ordered Na0.5Li0.5S (P6_3/mmc), -0.8% uniaxial strain along [1-100] | PBEsol | electron effective mass: 0.37 m_e
WC-type CrC (P-6m2) | PBEsol | density: 6.577 g/cm³ | mean distance to the nearest neighbour: 2.021 Å | lattice constant a: 2.676 Å | lattice constant c: 2.606 Å | mean distance from the Cr site to its 6 nearest neighbours: 2.021 Å
TiZrHf2O8 (Pmm2) | LDA | calculated band gap: 2.7 eV
IrNa4O4 (I4/m) | PW91 | magnetic moment: 0.3 μB/atom
alpha-TeO2 (P41212) | PET-OMat-S (machine-learned potential) | volume: 16 Å³/atom [measured: volume = 14.70 Å³/atom (diffraction)]
VTa5C2N4 (Cm) | r2SCAN | density of states within about 0.4 eV of the Fermi level: 0.214 states/eV per atom
fcc hafnium | LDA (VWN) | density of states within about 0.2 eV of the Fermi level: 1.521 states/eV per atom
L10 PtNi | EAM (force field) | shear modulus (Hill average): 57.15 GPa | Young's modulus (Hill average): 157.5 GPa | elastic constant C11: 301.1 GPa | elastic constant C12: 155.0 GPa | elastic constant C13: 195.6 GPa | elastic constant C33: 239.7 GPa